Calculated properties

Formula & Symmetry & Functional & Result & experiment \\
\hline
CrFe$_2$O$_5$ & No. 63 & HSE06 hybrid DFT & calculated smallest direct band-gap energy E$_g$,dir 2.18 eV & - \\
α-PbO & P4/nmm & HSE06 hybrid DFT & calculated electronic band gap 1.9 eV & band gap = 1.9 eV (tetragonal alpha-PbO, optical measurement) \\
Ca$_5$FP$_3$ & No. 193 & r2SCAN meta-GGA & electron density-of-states effective mass 3.7 m0; 300 K effective density of conduction-band states N$_C$ 1.8e+20 cm^-3; energy difference between the first and second conduction bands 0.00 eV; hole effective mass 0.23 m0; hole density-of-states effective mass 0.24 m0; effective density of states for holes at T = 300 K 2.9e+18 cm^-3 & - \\
hafnium dichloride (HfCl$_2$) & No. 11 & r2SCAN+rVV10 & average volume per atom 22 Å³ per atom & - \\
Zn(IO3)(OH) & Cc & r2SCAN+rVV10 & average net Bader charge per Zn atom 1.39 e; average net Bader charge per H atom 0.60 e; average net Bader charge per I atom 2.68 e; average net Bader charge per O atom -1.17 e & - \\
MgP$_4$Rh$_6$ & No. 187 & r2SCAN meta-GGA & average net Bader charge per Mg atom 1.67 e; average net Bader charge per Rh atom -0.15 e; average net Bader charge per P atom -0.19 e & - \\
CGe$_2$Mn$_2$Sc$_2$ & No. 139 & r2SCAN meta-GGA & distance between the nearest manganese and carbon atoms 1.99 Å; distance between the nearest scandium and carbon atoms 2.28 Å; distance between the nearest manganese and germanium atoms 2.72 Å & - \\
Hf2Se3S3 & Pm & r2SCAN+rVV10 & average net Bader charge per Hf atom 2.08 e; average net Bader charge per Se atom -0.81 e; average net Bader charge per S atom -0.58 e & - \\
Cs3LaPu2Te6 & C2/m & r2SCAN+rVV10 & average volume per atom 42 Å³ per atom & - \\
C$_6$H$_5$NO$_5$S & No. 2 & r2SCAN+rVV10 & average volume per atom 10 Å³ per atom & volume = 10.46 Å³/atom (293 K, diffraction) \\
Cu$_2$LaMgSi$_2$ & No. 164 & r2SCAN meta-GGA & mean Bader atomic volume of lanthanum 22.5 Å^3; mean Bader atomic volume of magnesium 5.4 Å^3; mean Bader atomic volume of copper 17.0 Å^3; mean Bader atomic volume of silicon 22.3 Å^3 & - \\
CaCoO$_4$Sr & No. 2 & HSE06 hybrid DFT & calculated smallest direct band-gap energy E$_g$,dir 3.17 eV & - \\
Pm6NiSi2S14 & P3 & r2SCAN meta-GGA & principal component of the electric field gradient at the nickel site 0.81 ×10²¹ V/m²; nickel electric field gradient (EFG) asymmetry parameter 0.00; absolute value of the nuclear quadrupole coupling constant of nickel 3.18 MHz; max. NQR freq. (Ni) 1.59 MHz & - \\
Ca2Au2Zn15 & R-3m & r2SCAN meta-GGA & stiffness coefficient c$_{11}$ 147 GPa; stiffness coefficient c$_{12}$ 56.6 GPa; stiffness coefficient c$_{13}$ 48.8 GPa; stiffness coefficient c$_{33}$ 156 GPa; stiffness coefficient c$_{44}$ 30.8 GPa; stiffness coefficient c$_{14}$ 0.2 GPa & - \\
O$_6$PdPtSr & No. 149 & r2SCAN meta-GGA & bulk modulus B 100 GPa & - \\
K2Zn3F8 & C2/m & r2SCAN meta-GGA & distance between the nearest zinc and fluorine atoms 2.00 Å; distance between the nearest potassium and fluorine atoms 2.56 Å & - \\
Gd2VZnAs2O2 & P-4m2 & r2SCAN meta-GGA & unscreened Drude plasma frequency ħω_p 1.84 eV; position of the lowest plasmon resonance 15.23 eV; solar-weighted absorptance of an optically thick sample 71 %; visible light transmittance of a 10 nm film 67 %; absorptive part ε$_2$ of the interband dielectric function averaged from 800 to 2500 nm 6.6 & - \\
Cl$_6$Cu$_2$Np & No. 14 & r2SCAN+U+rVV10 & distance between the nearest copper and chlorine atoms 2.26 Å; distance between the nearest neptunium and chlorine atoms 2.60 Å & - \\
AuCoSe$_2$ & No. 166 & r2SCAN meta-GGA & shear modulus 35.5 GPa; Young's modulus 94.6 GPa; transverse contraction ratio 0.33; density 8.71 g/cm³; B 86.9 GPa; universal anisotropy factor A$_U$ 3.0 & - \\
CoPdTe$_4$ & No. 12 & r2SCAN+rVV10 & Co 3d partial density of states at the Fermi level per eV per Co atom 0.29; Pd 4d partial density of states at the Fermi level per eV per Pd atom 0.12; Te 5s partial density of states at the Fermi level per eV per Te atom 0.013; Te 5p partial density of states at the Fermi level per eV per Te atom 0.33 & - \\
NH$_4$CH$_2$O$_2$N & No. 72 & r2SCAN+rVV10 & energy spacing of the two uppermost valence bands 0.00 eV & - \\
lanthanum titanium oxynitride (LaTiO$_2$N) & No. 4 & HSE06 hybrid DFT & calculated smallest direct band-gap energy E$_g$,dir 2.50 eV; bandgap calculated with spin–orbit coupling (SOC) 2.50 eV & - \\
potassium lutetium double phosphate (K$_3$Lu(PO$_4$)$_2$) & No. 11 & r2SCAN meta-GGA & B/G 1.61; longitudinal sound velocity v$_L$ 5.16 km s⁻¹; transverse acoustic velocity 3.01 km s⁻¹; v$_m$ 3.34 km s⁻¹; Debye characteristic temperature 416 K; minimum phonon thermal conductivity 1.1 W m⁻¹ K⁻¹ & - \\
Rb$_3$Te$_4$U & No. 13 & r2SCAN+rVV10 shifted to the HSE06 gap & static index of refraction (electronic only) 2.51; optical dielectric constant 6.30; real part of the complex refractive index at 589 nm 2.60; optical birefringence (λ → ∞) 0.253; optical anisotropy Δn (589 nm) 0.325; direct optical absorption onset E$_{onset}$ at 1 μm⁻¹ 1.41 eV & - \\